Benchmark for C5H4BrClCuN (P21/c)

### Volume
| source | value | notes |
|---|---|---|
| r²SCAN+rVV10 | 12.77 Å³/atom | calculated |
| lab | 13.63 Å³/atom | 298 K, diffraction |